Calculated properties

Calculations on GaAl2PAs2 [Cm] with PBEsol yield a Hill-averaged shear modulus G_H of 42.93 GPa, a Hill-averaged Young's modulus of 108.4 GPa, a Hill-averaged Poisson ratio of 0.263 and a hardness (Vickers, empirical estimate) of 6.483 GPa.
Calculations on GaInS₂ [P-6m2] with PBE+D3(BJ) yield a Hill-averaged shear modulus G_H of 18.07 GPa, a Hill-averaged Young's modulus of 45.48 GPa, a C11 of 87.85 GPa and a C12 of 26.10 GPa.
Calculations on In2Al5AsSb3P3 [Cm] with PET-MAD-S 1.6 (machine-learned potential) yield a Hill-averaged shear modulus G_H of 32.65 GPa, a Hill-averaged Young's modulus of 82.97 GPa, a maximum zone-centre vibrational frequency of the computational cell of 405.8 1/cm, a formation energy referenced to the P1 phases of In₂Al₅AsSb₆ and In₂Al₅AsP₆ of 40.49 meV per atom, a Hill-averaged Poisson ratio of 0.271 and a hardness (Vickers, empirical estimate) of 4.931 GPa.
With PET-OMat-S (machine-learned potential), we obtain for As₂Ga₄PSb [P-42m] a Hill-averaged shear modulus G_H of 37.40 GPa, a Hill-averaged Young's modulus of 92.20 GPa, a maximum zone-centre vibrational frequency of the computational cell of 306.8 1/cm and a formation energy referenced to the P-43m phases of Ga₄As₃P and Ga₄Sb₃P of 18.72 meV per atom.
With PET-OMat-S (machine-learned potential), we obtain for HgK₃Sb₃Zn₂ [R32] a Hill-averaged shear modulus G_H of 14.06 GPa, a Hill-averaged Young's modulus of 34.97 GPa, a maximum zone-centre vibrational frequency of the computational cell of 192.2 1/cm, a formation energy referenced to the P-6m2 phases of KHgSb and KZnSb of 3.550 meV per atom, a Hill-averaged Poisson ratio of 0.244 and a polycrystalline P-wave velocity of 3.070 km/s.
With MACE-MPA-0 (machine-learned potential), we obtain for Re3MoO12 [P4/mmm] a Hill-averaged shear modulus G_H of 109.8 GPa, a Hill-averaged Young's modulus of 280.6 GPa and a maximum zone-centre vibrational frequency of the computational cell of 967.5 1/cm.
With PET-OMAD-S (machine-learned potential), we obtain for GeS₃Sc₂Se [Imm2] a Hill-averaged shear modulus G_H of 39.38 GPa, a Hill-averaged Young's modulus of 97.95 GPa, a maximum zone-centre vibrational frequency of the computational cell of 305.6 1/cm, a Hill-averaged Poisson ratio of 0.244, a polycrystalline P-wave velocity of 5.467 km/s and an isotropic aggregate V_S of 3.183 km/s.
Calculations on AlInSe₄Zn [I-4] with r2SCAN yield a Hill-averaged shear modulus G_H of 22.69 GPa, a Hill-averaged Young's modulus of 57.30 GPa, a C11 of 59.06 GPa, a C12 of 35.17 GPa, a C13 of 28.71 GPa and a C33 of 59.42 GPa.
With PET-MAD-S 1.6 (machine-learned potential), we obtain for PtCuAl4 [P4/mmm] a Hill-averaged shear modulus G_H of 47.27 GPa, a Hill-averaged Young's modulus of 123.6 GPa, a C11 of 172.3 GPa, a C12 of 61.56 GPa, a C13 of 83.66 GPa and a C33 of 163.3 GPa.
With SevenNet-0 (machine-learned potential), we obtain for HfNi₃Sn₃Zr₂ [Imm2] a Hill-averaged shear modulus G_H of 30.82 GPa and a Hill-averaged Young's modulus of 85.12 GPa.
Calculations on CdMg₂O₄Zn [Pm] with SevenNet-l3i5 (machine-learned potential) yield a Hill-averaged shear modulus G_H of 36.37 GPa, a Hill-averaged Young's modulus of 98.35 GPa and a Hill-averaged Poisson ratio of 0.352.
Calculations on Co₂Mo₃Ta₃W [R3] with EAM (force field) yield a Hill-averaged shear modulus G_H of 76.60 GPa, a Hill-averaged Young's modulus of 202.5 GPa, a maximum zone-centre vibrational frequency of the computational cell of 225.9 1/cm and a formation energy referenced to the P3m1 phases of TaWMo and TaCoMo of -13.20 meV per atom.
Calculations on In₂Mg₃Zn [P-62m] with PET-MAD-S 1.6 (machine-learned potential) yield a Hill-averaged shear modulus G_H of 16.49 GPa, a Hill-averaged Young's modulus of 44.46 GPa, a Hill-averaged Poisson ratio of 0.348, a polycrystalline P-wave velocity of 3.837 km/s, an isotropic aggregate V_S of 1.854 km/s and a Debye temperature from elastic wave velocities of 224.1 K.
Calculations on Co2NiCu [Pmm2] with SevenNet-0 (machine-learned potential) yield a Hill-averaged shear modulus G_H of 60.19 GPa, a Hill-averaged Young's modulus of 163.0 GPa and a Hill-averaged Poisson ratio of 0.354.
Calculations on NaLiCu2O4 [P-1] with SevenNet-l3i5 (machine-learned potential) yield a Hill-averaged shear modulus G_H of 31.33 GPa, a Hill-averaged Young's modulus of 81.35 GPa, a maximum zone-centre vibrational frequency of the computational cell of 610.9 1/cm, a formation energy referenced to the C2/m phases of NaCuO₂ and LiCuO₂ of 20.82 meV per atom, a Hill-averaged Poisson ratio of 0.298 and a polycrystalline P-wave velocity of 5.101 km/s.
With PET-OMat-S+D3(BJ) (machine-learned potential), we obtain for Bi₂S₂Se [Pm] a Hill-averaged shear modulus G_H of 16.98 GPa, a Hill-averaged Young's modulus of 43.40 GPa, a maximum zone-centre vibrational frequency of the computational cell of 250.4 1/cm and a formation energy referenced to the R-3m phases of Bi₂S₃ and Bi₂Se₃ of 10.12 meV per atom.
With PET-OMat-S+D3(BJ) (machine-learned potential), we obtain for BiSbSeTe2 [P2/m] a Hill-averaged shear modulus G_H of 16.34 GPa, a Hill-averaged Young's modulus of 42.20 GPa and a Hill-averaged Poisson ratio of 0.291.
In experiments on BN (F-43m), the shear modulus is 405 GPa (cubic, polycrystal, 298 K), the Young's modulus is 890 GPa (cubic), the C11 is 820 GPa (cubic, 298 K), the C12 is 190 GPa (cubic (c-BN)), the C44 is 480 GPa and the Poisson's ratio is 0.12 (single crystal, dense-aggregate value from single-crystal elastic constants). Calculations on BN [F-43m] with GFN1-xTB (tight binding) yield a Hill-averaged shear modulus G_H of 359.3 GPa, a Hill-averaged Young's modulus of 824.6 GPa, a C11 of 752.0 GPa, a C12 of 208.6 GPa, a C44 of 433.3 GPa and a Hill-averaged Poisson ratio of 0.147.
With PBE, we obtain for BrClP₂Pb₂Sn₂ [P2/m] (remark: doubtful) a Hill-averaged shear modulus G_H of 19.91 GPa, a Hill-averaged Young's modulus of 51.32 GPa, a Hill-averaged Poisson ratio of 0.289, a polycrystalline P-wave velocity of 3.323 km/s, an isotropic aggregate V_S of 1.811 km/s and a Debye temperature from elastic wave velocities of 197.2 K.
With MACE-MPA-0 (machine-learned potential), we obtain for Ca₃GeS [Imma] a Hill-averaged shear modulus G_H of 13.05 GPa, a Hill-averaged Young's modulus of 34.47 GPa, a Hill-averaged Poisson ratio of 0.321, a polycrystalline P-wave velocity of 4.362 km/s, an isotropic aggregate V_S of 2.242 km/s and a Debye temperature from elastic wave velocities of 244.0 K.
Calculations on Al₂Ga₂HfSc₃ [C2/m] with MACE-MPA-0 (machine-learned potential) yield a Hill-averaged shear modulus G_H of 53.28 GPa, a Hill-averaged Young's modulus of 131.8 GPa, a maximum zone-centre vibrational frequency of the computational cell of 295.7 1/cm, a Hill-averaged Poisson ratio of 0.236, a polycrystalline P-wave velocity of 5.258 km/s and an isotropic aggregate V_S of 3.090 km/s.
Experimentally, CaWO4 (I41/a) has a shear modulus of 37 GPa, a Young's modulus of 96 GPa, a C11 of 146 GPa (tetragonal, single crystal, 298 K), a C12 of 65.9 GPa (4.2 K, ultrasound velocities), a C13 of 39.2 GPa (tetragonal, single crystal, 298 K) and a C33 of 125 GPa (scheelite, single crystal, 298 K). With PBEsol, we obtain for calcium wolframate [I4₁/a] a Hill-averaged shear modulus G_H of 32.36 GPa, a Hill-averaged Young's modulus of 85.75 GPa, a C11 of 144.2 GPa, a C12 of 67.29 GPa, a C13 of 46.66 GPa and a C33 of 129.2 GPa.
With SevenNet-l3i5 (machine-learned potential), we obtain for CCa₄I₂Te [C2/m] a Hill-averaged shear modulus G_H of 13.27 GPa, a Hill-averaged Young's modulus of 33.02 GPa, a Hill-averaged Poisson ratio of 0.244, a polycrystalline P-wave velocity of 3.221 km/s, an isotropic aggregate V_S of 1.874 km/s and a Debye temperature from elastic wave velocities of 198.3 K.
With PET-OMat-S (machine-learned potential), we obtain for Ni3PdSiGe3 [Pm] a Hill-averaged shear modulus G_H of 50.39 GPa, a Hill-averaged Young's modulus of 134.4 GPa, a maximum zone-centre vibrational frequency of the computational cell of 362.1 1/cm, a formation energy referenced to the P21/m phases of Pd₄SiGe₃ and Ni₄SiGe₃ of 18.59 meV per atom, a Hill-averaged Poisson ratio of 0.334 and a polycrystalline P-wave velocity of 5.087 km/s.
With PET-OMat-S (machine-learned potential), we obtain for Fe₃Mn₂ [Fmmm] a Hill-averaged shear modulus G_H of 75.52 GPa, a Hill-averaged Young's modulus of 199.1 GPa, a Hill-averaged Poisson ratio of 0.318, a polycrystalline P-wave velocity of 5.867 km/s, an isotropic aggregate V_S of 3.030 km/s and a Debye temperature from elastic wave velocities of 451.4 K.
Calculations on GePd₂Si [Pmn2₁] with SevenNet-l3i5 (machine-learned potential) yield a Hill-averaged shear modulus G_H of 29.86 GPa and a Hill-averaged Young's modulus of 83.49 GPa.
With PET-MAD-S 1.6 (machine-learned potential), we obtain for In2GaSb3 [Imm2] a Hill-averaged shear modulus G_H of 23.22 GPa, a Hill-averaged Young's modulus of 59.22 GPa, a Hill-averaged Poisson ratio of 0.275, a hardness (Vickers, empirical estimate) of 3.506 GPa, a polycrystalline P-wave velocity of 3.657 km/s and an isotropic aggregate V_S of 2.037 km/s.
With EAM (force field), we obtain for A15 Mo3Pt [Pm-3n] a Hill-averaged shear modulus G_H of 106.0 GPa, a Hill-averaged Young's modulus of 279.9 GPa, a C11 of 441.7 GPa, a C12 of 169.4 GPa, a C44 of 89.58 GPa and a Hill-averaged Poisson ratio of 0.321.
Calculations on Al₂As₂Ga₃InN₄ [Cm] with SevenNet-0 (machine-learned potential) yield a Hill-averaged shear modulus G_H of 28.83 GPa, a Hill-averaged Young's modulus of 77.21 GPa, a maximum zone-centre vibrational frequency of the computational cell of 599.7 1/cm and a formation energy referenced to the Cm phases of InGa₃Al₂N₆ and InGa₃Al₂As₆ of 284.0 meV per atom.
Calculations on IrPt3Si4 [Pm] with PET-OMAD-S (machine-learned potential) yield a Hill-averaged shear modulus G_H of 78.18 GPa, a Hill-averaged Young's modulus of 207.2 GPa and a Hill-averaged Poisson ratio of 0.325.
With PET-MAD-S 1.6 (machine-learned potential), we obtain for Cd₃PbS₆Sn₂ [Pm] a Hill-averaged shear modulus G_H of 23.85 GPa, a Hill-averaged Young's modulus of 61.50 GPa, a maximum zone-centre vibrational frequency of the computational cell of 259.4 1/cm, a Hill-averaged Poisson ratio of 0.289, a polycrystalline P-wave velocity of 3.698 km/s and an isotropic aggregate V_S of 2.014 km/s.
With MACE-MPA-0 (machine-learned potential), we obtain for AlGaNP [R3m] a Hill-averaged shear modulus G_H of 42.84 GPa, a Hill-averaged Young's modulus of 110.7 GPa, a C11 of 144.7 GPa, a C12 of 58.54 GPa, a C13 of 49.78 GPa and a C33 of 195.0 GPa.